{"compound": "SiO₂", "space_group": "P6₂22", "system": "[0001] axis strained uniaxially by -0.8%", "method": "PBEsol", "average volume per atom [Å3/atom]": 13.7, "observed": "unstrained SiO2 (P6222): volume = 13.23 Å³/atom (diffraction)"}
{"compound": "In₂Ti₂O₇", "space_group": "C2/m", "method": "r2SCAN", "average volume per atom [Å3/atom]": 13.8}
{"compound": "Y₇LuC₃N", "space_group": "R3m", "method": "r2SCAN", "average volume per atom [Å3/atom]": 22.2}
{"compound": "Ca₂Rh₃Zn", "space_group": "R3̄m", "method": "PBEsol", "average volume per atom [Å3/atom]": 17.3}
{"compound": "Ga₃NAs₂", "space_group": "I4̄m2", "method": "WC", "average volume per atom [Å3/atom]": 18.7}
{"compound": "In₃PAs₂", "space_group": "Immm", "method": "r2SCAN", "average volume per atom [Å3/atom]": 22.2}
{"compound": "wurtzite HgTe", "space_group": "P6₃mc", "method": "SOGGA", "average volume per atom [Å3/atom]": 34.1, "observed": "HgTe (F-43m): volume = 33.85 Å³/atom (diffraction)"}
{"compound": "Rh₂Pt₃Cu₂", "space_group": "R3m", "method": "PBEsol", "average volume per atom [Å3/atom]": 13.7}
{"compound": "tetradymite-type Bi₂Te₂Se", "method": "rVV10", "average volume per atom [Å3/atom]": 34.0}
{"compound": "Hf₄SiC₃", "space_group": "P6₃/mmc", "method": "PET-OMAD-S (machine-learned potential)", "average volume per atom [Å3/atom]": 13.8}
{"compound": "Sc₂Cd", "space_group": "I4/mmm", "method": "PBEsol", "average volume per atom [Å3/atom]": 22.0}
{"compound": "MnPd₄Au", "space_group": "P1̄", "method": "PBEsol", "average volume per atom [Å3/atom]": 14.8}
{"compound": "Ba₂SrCaS₄", "space_group": "Cmmm", "method": "HSE06", "average volume per atom [Å3/atom]": 29.4}
{"compound": "GaAl₆Sb₄As₃", "space_group": "R3m", "method": "PBEsol", "average volume per atom [Å3/atom]": 26.4}
{"compound": "Zr₄NiGa", "space_group": "P4/mcc", "system": "3 GPa", "method": "r2SCAN", "average volume per atom [Å3/atom]": 18.9}
{"compound": "SrCaNi₄F₁₂", "space_group": "C2/m", "system": "(001) plane strained biaxially by +1%", "method": "PBEsol", "average volume per atom [Å3/atom]": 13.2}
{"compound": "BaIrGe", "space_group": "P4/nmm", "method": "PET-MAD-S 1.6 (machine-learned potential)", "average volume per atom [Å3/atom]": 29.3}
{"compound": "NbWMo₂Rh₂", "space_group": "Imm2", "method": "PBEsol", "average volume per atom [Å3/atom]": 15.5}
{"compound": "Sr₃Ta₂O₃S₄", "space_group": "P6₃", "method": "BEEF-vdW", "average volume per atom [Å3/atom]": 21.5}
{"compound": "Sn₃Ge₁₂Pb", "space_group": "P3m1", "system": "[112̄0] axis strained uniaxially by -0.5%", "method": "optPBE-vdW", "average volume per atom [Å3/atom]": 27.6}
{"compound": "Mg₂SiO₄", "space_group": "P3̄m1", "method": "SevenNet-l3i5+D3(BJ) (machine-learned potential)", "average volume per atom [Å3/atom]": 10.5, "observed": "Mg2SiO4 (Pnma): volume = 10.37 Å³/atom (diffraction)"}
{"compound": "Nb₇Ti", "space_group": "I4/mmm", "method": "r2SCAN", "average volume per atom [Å3/atom]": 17.9}
{"compound": "PbGeSeO₆", "space_group": "P312", "method": "N12", "average volume per atom [Å3/atom]": 12.7}
{"compound": "CoNi₅", "space_group": "P6̄2m", "system": "(0001) plane strained biaxially by +1%", "method": "CHGNet 0.3.0 (machine-learned potential)", "average volume per atom [Å3/atom]": 10.9}